Q: What does DFT (r2SCAN) give for Au7Mo (Fm-3m)?
A: The theoretical VBM–CBM gap is 0.00 eV.

Task: estimate the PET-OMat-S (machine-learned potential) result for PbGe4SiN8 (C2/m) (remark: without LO-TO splitting).
Answer: maximum zone-center phonon frequency (no LO-TO splitting) 752 1/cm

Q: What does DFT-PBE give for HfLi8O6 (R-3) (remark: without LO-TO splitting)?
A: The maximum zone-center phonon frequency (no LO-TO splitting) is 663 1/cm.

Task: estimate the DFT (r2SCAN) result for defect chalcopyrite Ga2HgSe4 (I-4).
Answer: volume per atom 26.2 Å³/atom

When FePt (P4/mmm) is measured, the ordered moment is 2.8 μB (for Fe, by neutron diffraction, on a bulk sample).
Q: What does BLYP give for L10 FePt (P4/mmm)?
A: The electronic DOS in a window of about ±0.2 eV centered on the Fermi energy is 0.623 states/eV per atom, the average band velocity magnitude at EF is 5.293 10⁵ m/s, the spin polarisation in the vicinity of the Fermi level is -38.99 % and the largest on-site spin moment is 2.894 Bohr magnetons.

Task: estimate the MACE-MPA-0 (machine-learned potential) result for SnZrPb2O6 (P4mm).
Answer: volume per atom 14.8 Å³/atom

Q: What does DFT-PBE give for PbK2SiTe4 (C2/m) (-1.5% biaxial strain in the (001) plane)?
A: The electronic DOS in a window of about ±0.2 eV centered on the Fermi energy is 0.498 states/eV per atom, the energy relative to the unstrained structure is 2.336 meV/atom and the ⟨σ∥⟩ (tension positive) is -0.709 GPa.

In the lab, AlGaO3 (alloy, R-3c) shows a band gap of 6.45 eV (film, XPS energy-loss onset).
Q: What does hybrid DFT (HSE06) give for AlGaO3 (R3c) (+1% uniaxial strain along [1-100], other dimensions held)?
A: The theoretical Eg^dir is 5.747 eV.

Measurements on BiI (C2/m) find a band gap of 0.12 eV (at 316 K, by angle-resolved photoemission, on a single crystal).
Q: What does HSE06@PBE give for beta-BiI (C2/m)?
A: The theoretical Eg^dir is 1.138 eV.

Task: estimate the DFT-PBE result for AlIn5P6 (P-4m2) (-1.2% uniaxial strain along [001]).
Answer: unit cell dimension a 4.173 Å, c-axis length 17.44 Å, D_calc 4.303 g/cc, mean nearest-neighbor separation 2.531 Å, shortest In–neighbor distance in the first coordination shell 2.565 Å and d_max from In to its first coordination shell 2.575 Å

Task: estimate the PET-MAD-S 1.6 (machine-learned potential) result for ordered Mg0.5Cd0.5F2 (Cmmm) (-0.5% biaxial strain in the (001) plane).
Answer: energy relative to the unstrained structure 0.296 meV/atom and ⟨σ∥⟩ (tension positive) -0.716 GPa

Q: What does PET-OMAD-S (machine-learned potential) give for tetragonal SrC2 (I4/mmm)?
A: The elastic stiffness constant C11 is 91.43 GPa, the elastic stiffness constant C12 is 29.84 GPa, the elastic stiffness constant C13 is 11.16 GPa, the elastic stiffness constant C33 is 191.8 GPa and the elastic stiffness constant C44 is -5.95 GPa.

Task: estimate the PET-OMat-S (machine-learned potential) result for TiIn2ZnN4 (P-6m2).
Answer: volume per atom 13.6 Å³/atom

Q: What does DFT (LDA) give for GaAlMn6C2 (Fm-3m) (no spin) (remark: doubtful: it includes the strain energy of another functional's geometry)?
A: The total energy relative to the ferromagnetically initialized calculation is 140.6 meV per Mn atom.

Task: estimate the DFT-PBE result for Ta5NbC6 (Pmmm).
Answer: volume per atom 11.2 Å³/atom

Task: estimate the PW91 result for BiCuPCl (Pmn21).
Answer: softest optical mode frequency at q = 0 (negative if unstable) 37.47 1/cm

Q: What does DFT-PBEsol give for AlIn2As3 (P3m1) (-3% uniaxial strain along [1-100])?
A: The energy relative to the unstrained structure is 6.279 meV/atom and the applied uniaxial stress (σ > 0 for tension) is -2.409 GPa.

Q: What does PBE+D3(BJ) give for Zn4MgSSe4 (Imm2)?
A: The electron effective mass is 0.12 m_e.

Task: estimate the HSE06@PBE result for ordered Sn0.5Ge0.5O2 (I41md).
Answer: theoretical Eg^dir 2.453 eV

Q: What does DFT-PBEsol give for Mg4Se3Te (Cm)?
A: The volume per atom is 27.8 Å³/atom.

Q: What does DFT-PBEsol give for Ba2FeVO6 (Pmm2) (-4.5% biaxial strain in the (100) plane)?
A: The d_max from V to its first coordination shell is 1.988 Å and the relative change in the (100) interplanar spacing is 3.380 %.

Q: What does DFT (r2SCAN) give for Hf3SiSe8 (C2/m)?
A: The theoretical VBM–CBM gap is 0.00 eV.

Task: estimate the PET-OMAD-S (machine-learned potential) result for Zr2NTe (Pmm2) (-1.5% biaxial strain in the (100) plane).
Answer: volume per atom 17.6 Å³/atom

Task: estimate the DFT (LDA) result for Pb2Hg6SeSTe6 (R3m) (on the lattice of Cd2Hg6SeSTe6).
Answer: theoretical Eg^dir 0.686 eV

Task: estimate the DFT-PBEsol result for Ni2Pd3PtSi3 (Amm2) (+3% uniaxial strain along [100]).
Answer: volume per atom 13.1 Å³/atom

Task: estimate the PBE+D3 result for cubic perovskite ZnKF3 (-2% uniaxial strain along [001]) (remark: doubtful).
Answer: hole eff. mass (directional harmonic avg.) 1.103 m_e

Q: What does DFT-PBEsol give for a 2D form of HgPbSe2 (remark: without LO-TO splitting)?
A: The maximum zone-center phonon frequency (no LO-TO splitting) is 168 1/cm.

In the lab, unstrained OsP2 (Pnnm) shows a band gap of 1.2 eV (powder, 300 K, optical reflectance).
Q: What does HSE03 give for marcasite-type OsP2 (+1.6% uniaxial strain along [010], other dimensions held)?
A: The theoretical VBM–CBM gap is 1.28 eV.

Q: What does MEAM (force field) give for CoFe4 (Fmmm) (+1.5% uniaxial strain along [100])?
A: The energy relative to the unstrained structure is 0.886 meV/atom and the applied uniaxial stress (σ > 0 for tension) is 1.602 GPa.

Q: What does Tersoff (force field) give for ordered Ge0.4Si0.6 (Cm) (-3% biaxial strain in the (010) plane)?
A: The volume per atom is 20.1 Å³/atom.

In experiments on HfB2 (P6/mmm), the formation enthalpy is -80 kcal/mol (298 K).
Task: estimate the PET-OMAD-S (machine-learned potential) result for AlB2-type HfB2 (P6/mmm).
Answer: formation enthalpy -1.05 eV per atom

Task: estimate the DFT (r2SCAN) result for In3GaTe4 (I422) (+3% biaxial strain in the (001) plane).
Answer: volume per atom 33.7 Å³/atom